Simulation summary

A H atom occupying an O lattice site (H_O) in monoclinic Sr4Bi2O (space group No. 11) (1 in 4) was studied in sX-LDA (remark: doubtful: a hybrid seldom loses a moment, so this one has probably kept a false state from its start), where its calculated maximum gap around the Fermi energy equals 0.344 eV, its calculated occupied-unoccupied gap equals 0.000 eV, its total spin moment per cell equals 0.000 μ_B and its largest local magnetic moment (spin contribution) equals 0.000 μ_B.
A Pb atom occupying a Tl lattice site (Pb_Tl) in cubic NaMoTl2F6 (space group No. 225) (1 in 6) was studied in DD-r²SCANH (remark: doubtful: the moment doesn't fit the electron count, so bands are partly filled on this k-mesh), where its calculated maximum gap around the Fermi energy equals 2.825 eV, its calculated occupied-unoccupied gap equals 0.000 eV, its total spin moment per cell equals 9 μ_B and its largest local magnetic moment (spin contribution) equals 2.025 μ_B.
Within PBEsol, Ga15SeN16 (space group R3m) (remark: doubtful) is found to have a calculated maximum gap around the Fermi energy of 0.298 eV.
A Sb atom occupying a Pb lattice site (Sb_Pb) (6-fold site) in minium (Pb3O4) (1 in 12) was studied in TASK, where its calculated maximum gap around the Fermi energy equals 1.343 eV and its calculated occupied-unoccupied gap equals 0.000 eV. Measurements on undoped Pb3O4 (P42/mbc) find a band gap of 2.1 eV (powder, optical).